Computed values

We ran PBEsol on Ga₃Zn₂Mg in Cmmm (remark: without LO-TO splitting) and found that its top optical phonon is 244 cm-1.
When Sn₂Ni₂PbO₇ in I4/mmm is calculated with HSE06 (remark: not the ground state; without LO-TO splitting), the top optical phonon is 791 cm-1.
Experimentally, GeBi2Te4 (R-3m) has a highest zone-centre phonon of 159.8 cm⁻¹ (single crystal, 4 K, Raman scattering). We ran r²SCAN+rVV10 on GeBi₂Te₄ in R-3m (remark: without LO-TO splitting) and found that its top optical phonon is 153 cm-1.
When Be₄Si₃CN₈ in C2 is calculated with r²SCAN (remark: without LO-TO splitting), the top optical phonon is 1050 cm-1.
When ordered In₀.₄Ga₀.₆As₀.₄Sb₀.₆ in R3m ((10-10) in-plane biaxial strain of +1%, no out-of-plane cell relaxation) is calculated with r²SCAN (remark: without LO-TO splitting), the top optical phonon is 244 cm-1.
When Al₂PtTi in P4/mmm is calculated with LDA (remark: without LO-TO splitting), the top optical phonon is 398 cm-1.
We ran PBEsol on CdGeTeO₆ in P312 (remark: without LO-TO splitting) and found that its top optical phonon is 684 cm-1.
When GaAgBaGe₂ in I-4m2 is calculated with PBEsol (remark: without LO-TO splitting), the top optical phonon is 210 cm-1.
When MgO2 in Pa-3 (-3% uniaxial strain along [001]) is calculated with HSE06 (remark: without LO-TO splitting), the top optical phonon is 989 cm-1.
We ran r²SCAN on β-Mo₂HfO₈ in C2/c (+3% [100] uniaxial strain) (remark: without LO-TO splitting) and found that its top optical phonon is 1018 cm-1.
When BeS in P-3m1 is calculated with r²SCAN+D3(BJ) (remark: without LO-TO splitting), the top optical phonon is 593 cm-1.
We ran r²SCAN on K₄FrBr₅ in Immm (remark: without LO-TO splitting) and found that its top optical phonon is 140 cm-1.
We ran PBEsol on N2H8AtCl in F-43m (at 3 GPa) (remark: without LO-TO splitting) and found that its top optical phonon is 3084 cm-1.
We ran PBEsol on CaLaZnIn in F-43m (remark: without LO-TO splitting) and found that its top optical phonon is 166 cm-1.
Experiment gives SnSb2Te4 (R-3m) a highest zone-centre phonon of 162.4 cm⁻¹ (rhombohedral septuple-layer, single crystal, 300 K, Raman). We ran LDA on SnSb2Te4 in R-3m (remark: without LO-TO splitting) and found that its top optical phonon is 163 cm-1.
We ran r²SCAN on Ba2TlSbO6 in I4/m (remark: without LO-TO splitting) and found that its top optical phonon is 702 cm-1.
When CdNbI₄ in C2/m is calculated with r²SCAN+D3(BJ) (remark: doubtful: the cells may be in different spin or electronic states, so their differences needn't come from the stated change; without LO-TO splitting), the top optical phonon is 208 cm-1.
We ran r²SCAN on Ga₂Ag₃ in P-3m1 (remark: without LO-TO splitting) and found that its top optical phonon is 179 cm-1.
We ran HSE06 on Ag₂AcBS₄ in I222 (-1.2% [100] uniaxial strain) (remark: without LO-TO splitting) and found that its top optical phonon is 653 cm-1.
We ran r²SCAN on TlK₂PO₄ in Imm2 (remark: without LO-TO splitting) and found that its top optical phonon is 1018 cm-1.
When Cu₂AgPd₃ in P-3m1 (shear strain of +1.2% between the [11-20] and [0001] directions) is calculated with PET-OMat-S (machine-learned potential) (remark: without LO-TO splitting), the top optical phonon is 234 cm-1.
When BaSbAsO₆ in P312 (under 8 GPa pressure) is calculated with r²SCAN (remark: without LO-TO splitting), the top optical phonon is 739 cm-1.
We ran r²SCAN on In₆NbTiSc₄ in I4/mmm (remark: without LO-TO splitting) and found that its top optical phonon is 257 cm-1.
When Sn2MoS3Te3 in P3m1 is calculated with rVV10 (remark: without LO-TO splitting), the top optical phonon is 320 cm-1.
We ran rVV10 on InLuSe₂ in R3m (remark: without LO-TO splitting) and found that its top optical phonon is 161 cm-1.
We ran PBEsol on CdPbS₂ in Pmn2₁ (under 1 GPa pressure) (remark: without LO-TO splitting) and found that its top optical phonon is 260 cm-1.
Experimentally, unstrained InSb (F-43m) has a highest zone-centre phonon of 179.5 cm⁻¹ (300 K, THz-TDS and far-FTIR reflectivity). When wurtzite InSb in P63mc (+1.8% shear strain between [1-100] and [0001]) is calculated with PET-OMat-S (machine-learned potential) (remark: without LO-TO splitting), the top optical phonon is 163 cm-1.
When PtSrO₃ in Cmcm is calculated with MACE-MPA-0 (machine-learned potential) (remark: without LO-TO splitting), the top optical phonon is 531 cm-1.
When Sc2CF2 in P-3m1 is calculated with r²SCAN (remark: without LO-TO splitting), the top optical phonon is 666 cm-1.
When Cd₂Sn₂As₂BiSb in C2 ([100] axis strained by +2.4%, remaining dimensions unchanged) is calculated with PBEsol (remark: without LO-TO splitting), the top optical phonon is 193 cm-1.
We ran r²SCAN+rVV10 on TiZrHfTe₆ in P3m1 (remark: without LO-TO splitting) and found that its top optical phonon is 252 cm-1.
We ran PBEsol on BaSnTe in P-6m2 (remark: without LO-TO splitting) and found that its top optical phonon is 93 cm-1.